Calculated properties

- Pb3F5I (space group Cmc21): HSE06 theoretical min. direct gap 4.617 eV
- Bi2Te2Se, sheet, +1% biaxial strain in its plane: HSE06@PBE theoretical min. direct gap 1.746 eV
- Cd$_3$Be$_3$SSe$_5$ (space group P3m1, no. 156), -3% biaxial strain in the (0001) plane: PBE theoretical min. direct gap 0.607 eV
- Zr$_3$Si$_3$N$_8$ (space group R3, no. 146): TPSS theoretical min. direct gap 2.513 eV
- fluorite-type strontium fluoride, at 2 GPa: GW (G0W0@PBE) theoretical min. direct gap 10.22 eV
- RbAgI2 (space group P-3m1): HSE03 theoretical min. direct gap 3.173 eV
- LuAl$_2$N$_3$ (space group Immm, no. 71): PBE theoretical min. direct gap 2.096 eV
- RbI (space group Fm-3m), on the lattice of RbBr: revPBE theoretical min. direct gap 4.282 eV; vs experiment: unstrained RbI (rocksalt, Fm-3m): band gap = 6.1 eV
- RbH$_8$InN$_4$ (space group P4/n, no. 85), -0.75% biaxial strain in the (001) plane: PBE0@PBE theoretical min. direct gap 4.787 eV
- Cs$_2$ZnS$_2$ (space group Ibam, no. 72), +4.5% biaxial strain in the (001) plane: HSE06@PBE theoretical min. direct gap 3.813 eV
- GeSc$_2$Se$_2$Te$_2$, 2D sheet: PW91 (remark: doubtful: the gap is so narrow that the bands may be crossed or inverted) theoretical min. direct gap 0.598 eV
- BC$_2$N (space group Pmm2, no. 25): HSE06@PBE theoretical min. direct gap 3.098 eV
- bismuth oxytelluride (space group R3m, no. 160), at 2 GPa: HSE06@PBE theoretical min. direct gap 0.712 eV
- In$_3$GaAs$_4$ (space group R3m, no. 160), on the lattice of In3GaP4: r2SCAN theoretical min. direct gap 0.447 eV; vs experiment: unstrained In0.75Ga0.25As (alloy, F-43m): band gap = 0.57 eV (12 K, band-to-band photoluminescence peak)
- SnSi$_5$ (space group P3m1, no. 156), +2.4% biaxial strain in the (0001) plane, other dimensions held: HSE06 theoretical min. direct gap 0.880 eV
- SnZnTe$_2$ (space group P$\bar{6}$m2, no. 187): HSE06@PBE theoretical min. direct gap 0.938 eV
- anatase (titanium dioxide): LDA theoretical min. direct gap 2.435 eV; vs experiment: smallest direct gap = 3.5 eV (anatase)
- Sc2InGaN4 (space group P4/mmm): PBEsol theoretical min. direct gap 0.587 eV
- LiInSe2 (space group Pna21), -3% biaxial strain in the (010) plane: PBEsol+D3 theoretical min. direct gap 1.641 eV; vs experiment: unstrained LiInSe2 (Pna21): band gap = 2.83 eV (300 K, UV-vis-NIR transmission)
- In$_2$GaAl$_3$P$_6$ (space group P$\bar{4}$m2, no. 115), -3% biaxial strain in the (110) plane: r2SCAN theoretical min. direct gap 1.706 eV
- SnGe$_3$Si$_2$N$_8$ (space group Pm, no. 6): HSE06@PBE theoretical min. direct gap 3.385 eV
- tungsten disulfide (space group P6$_3$/mmc, no. 194), -1% biaxial strain in the (0001) plane: PBEsol theoretical min. direct gap 1.961 eV; vs experiment: unstrained WS2 (P63/mmc): smallest direct gap = 2.0 eV (300 K, A exciton transition energy, exciton binding not added)
- Pb2ZrTiO6 (space group Pmm2), started as Pmm2: HSE06 theoretical min. direct gap 3.683 eV
- indium(I) iodide, 2D sheet, +1% uniaxial strain in its plane, at right angles to a shortest lattice vector: PBE theoretical min. direct gap 2.129 eV